First-principles data

| Compound | Space group | System | Method | Atomic volume [Å3/atom] | observed |
|---|---|---|---|---|---|
| WMoS4 | Pm | -1% biaxial strain in the (001) plane | PBE+D3(BJ) | 17.0 | - |
| orthorhombic cesium cobalt phosphide (Cs2CoP2) | Cmcm, #63 | - | GGA-PBE | 31.0 | - |
| RhPtO4 | Cmmm | +1.5% uniaxial strain along [010] | MACE-MPA-0 (machine-learned potential) | 11.3 | - |
| Bi2Se3 | Pnma | -4.5% biaxial strain in the (010) plane | PET-OMat-S+D3(BJ) (machine-learned potential) | 26.0 | unstrained Bi2Se3 (Pnma): volume = 28.11 Å³/atom (diffraction) |